Calculated properties

[r²SCAN] Cd2Mg2S3Se [Cmmm, #65], -2% biaxial strain in the (010) plane: calculated bandgap = 0.53 eV
[PBE] GdN [Fm-3m], at 12 GPa: calculated bandgap = 0.00 eV [measured: GdN (Fm-3m): band gap 0.95 eV (film, 95 nm, optical absorption)]
[GLLB-SC] ordered Mg0.5Zn0.5Se [P3m1, #156]: calculated bandgap = 2.94 eV
[PBE] NbNaO3 [R3m, #160]: calculated bandgap = 2.43 eV [measured: NbNaO3 (Pbcm): band gap 3.78 eV (295 K, spectroscopic ellipsometry)]
[GW (G0W0 from PBE)] 1T-SnSSe, +1.6% biaxial strain in the (0001) plane, other dimensions held: calculated bandgap = 1.22 eV [measured: SnSSe (alloy, P-3m1): band gap 1.59 eV (nanostructure, diffuse reflectance)]
[HSE06@PBE] ordered Sn0.5Si0.5O2 [C2, #5], +3% biaxial strain in the (100) plane, other dimensions held: calculated bandgap = 3.97 eV
[HSE06] ordered InCl0.5I0.5 [Amm2, #38], +3.6% biaxial strain in the (001) plane, other dimensions held: calculated bandgap = 1.76 eV
[rev-vdW-DF2] InB2N3 [R32, #155]: calculated bandgap = 0.00 eV
[PBE] ordered W0.25Mo0.75N [P-3m1, #164], +4.5% biaxial strain in the (0001) plane: calculated bandgap = 0.00 eV
[HSE06@PBE] Ga3AlAs4 [Pmm2]: calculated bandgap = 1.56 eV [measured: Ga0.75Al0.25As (alloy, F-43m): band gap 1.81 eV (film, 300 K, direct, reflectivity)]
[B3LYP] orthorhombic GeS [Pnma]: calculated bandgap = 2.28 eV [measured: band gap 1.6 eV]
[HSE06@PBE] ordered Sn1.5Ge1.5N4 [R3, #146]: calculated bandgap = 1.44 eV
[PBE] TaAs [P-62m, #189]: calculated bandgap = 0.00 eV
[PBE] Al2Ga4N3P3 [Cm, #8], -1.5% biaxial strain in the (100) plane: calculated bandgap = 0.00 eV
[optB88-vdW] HfV3N4 [P4/mmm]: calculated bandgap = 0.00 eV
[PBE+rVV10L] Al2ZnS4 [Fd-3m, #227], -0.8% uniaxial strain along [110]: calculated bandgap = 2.36 eV [measured: unstrained Al2ZnS4 (spinel, Fd-3m): band gap 3.42 eV]